Simulation summary

hexagonal BaNi3Li2 [P6/mmm, no. 191], at the lattice parameters of BaNi3Zn2
functional: r²SCAN
average DOS within approximately ±0.2 eV of the Fermi level: 0.399 states/eV per atom
largest single-site spin moment (m_max): 0.000 μ_B
ħω_p (directional average): 2.892 eV
ħω_p,ab: 3.220 eV
Drude plasma energy ħω_p along the c axis: 2.084 eV
directionally averaged resistivity–mean free path product: 22.62 10⁻¹⁶ Ω m²

CuGa3As2Se2 [P-4m2], at 4.5 GPa
functional: HSE
calculated Eg: 1.2 eV

orthorhombic NbMo5PtIr [Pmm2, no. 25]
functional: HSE
calculated Eg: 0.0 eV

orthorhombic RbKBr2F2 [Cmcm, no. 63]
functional: GGA-PBEsol
remark: without LO-TO splitting
highest Γ-point phonon frequency: 302 cm⁻¹

rhombohedral Au2InSn [R3m, no. 160]
functional: HSE03
average DOS within approximately ±0.2 eV of the Fermi level: 0.381 states/eV per atom

tetragonal Pt3Zn [I4/mmm, no. 139]
functional: r²SCAN
average DOS within approximately ±0.2 eV of the Fermi level: 1.102 states/eV per atom
average Fermi velocity: 2.700 10⁵ m/s

triclinic CsVOBrCl3 [P1, no. 1], (100)-plane biaxial strain: +2%
functional: HSE
calculated Eg: 2.2 eV

rhombohedral FeCo4 [R-3m, no. 166]
functional: r²SCAN
net magnetization: 2.0 μB per atom
expt.: Fe0.2Co0.8 (alloy): saturation moment per atom = 1.95 μB

ZnCN2 [I-42d], at 6 GPa
functional: HSE
volume: 12 Å3/atom
expt.: ZnCN2 (I-42d) at ambient pressure: volume = 13.16 Å³/atom (293 K, diffraction)

orthorhombic AgCu2PS4 [Pmn21, no. 31], uniaxial [010] strain of +2.4%
functional: BEEF-vdW
volume: 20 Å3/atom

hexagonal Pt2Zn4AlSi [P-6m2, no. 187]
functional: GGA-PBEsol
heat of formation: -0.5 eV atom⁻¹

monoclinic ZrTiSe2Te2 [P2/m, no. 10]
functional: rev-vdW-DF2
average DOS within approximately ±0.2 eV of the Fermi level: 0.299 states/eV per atom

cubic HfAuZn2 [Fm-3m, no. 225]
functional: GGA-PBEsol
bulk resistivity at room temperature: 95 μΩ cm

trigonal ReFePd [P3m1, no. 156], at the lattice parameters of ReFeNi
functional: WC
calculated Eg: 0.0 eV

rhombohedral KNa2Au3BiSb [R3m, no. 160]
functional: r²SCAN
remark: doubtful: the gap is so narrow that the bands may be inverted
conduction-band effective mass: 0.17 m0

alpha-PbO2-type TiO2, shear strain of +5.4% between the [001] and [100] directions
functional: r2SCAN+D3(BJ)-ATM
static dielectric constant κ: 68
expt.: unstrained TiO2 (phase not stated): static permittivity = 100 (typical value)